compound	symmetry	system	theory	remark	result	observed
tetragonal Cu<sub>4</sub>MnS<sub>4</sub>	I-42m, No. 121	-	r2SCAN	-	formation energy -0.45 eV/atom	-
monoclinic Rb<sub>3</sub>Hg<sub>4</sub>Bi<sub>2</sub>(112) surface	C2/m, No. 12	-	PBEsol	-	ionization potential 3.48 eV	-
monoclinic Li<sub>2</sub>RuO<sub>3</sub>	C2/m, No. 12	-	r2SCAN+DMFT at 600 K, paramagnetic	-	largest instantaneous local moment along one axis by DMFT 1.59 μB; paramagnet's largest lasting local moment along one axis by DMFT 0.62 μB; gap of the paramagnet by DMFT 0.0 eV	Li2RuO3 (monoclinic dimerized honeycomb (valence bond crystal), P21/m): band gap = 0.11 eV (single crystal, 300 K, infrared reflectance with Tauc-Lorentz fit)
YFe2Al	Pmma	-	r2SCAN	-	shear modulus 55 GPa; Young's modulus 137 GPa	-
Heusler Ni<sub>2</sub>HfGa	-	-	r2SCAN	-	density 11.15 g/cm³; energy above competing phases 55 meV/atom; cohesive energy 5.20 eV/atom; states at Fermi level 0.68 per eV per atom	-
tetragonal PdCrSbO<sub>6</sub>	P4<sub>2</sub>nm, No. 102	-	derived from the RPA on the spins' coupling (on r2SCAN+U's orbitals)	too small to rank the orders	lead of the best antiparallel order over parallel spins by the RPA 3 meV per magnetic atom	-
tetragonal Ti<sub>4</sub>NbN<sub>4</sub>(001) surface	I4/m, No. 87	-	r2SCAN	-	work function 2.91 eV	-
tetragonal Sc<sub>2</sub>Co<sub>5</sub>AlB<sub>2</sub>	P4/mbm, No. 127	-	r2SCAN	-	magnetic moment 0.02 μB/atom	-
orthorhombic Mg<sub>3</sub>WN<sub>4</sub>	Pmn2<sub>1</sub>, No. 31	gap: G0W0, wavelength: 589, thickness: 500	an independent-particle absorption spectrum (r2SCAN, shifted to G0W0's gap)	-	calculated height of the onset of absorption above the band gap 0.22 eV; refractive index at 589 nm 2.19; birefringence at 589 nm 0.032	-
tetragonal ordered LiSn<sub>0.5</sub>Si<sub>0.5</sub>S<sub>2</sub>(101) surface	I-42m, No. 121	-	r2SCAN+rVV10	perhaps lowered by a distortion	surface energy 0.68 J/m2	-
orthorhombic CsCaI<sub>3</sub>	Pnma, No. 62	-	diffusion Monte Carlo on cohesion (with LDA's fixed nodes, against r2SCAN)	-	correction by diffusion Monte Carlo to the cohesive energy 0.07 eV per atom	-
hexagonal Mo<sub>2</sub>Ni<sub>3</sub>Ge	P6<sub>3</sub>/mmc, No. 194	-	r2SCAN	-	formation energy -0.18 eV/atom	-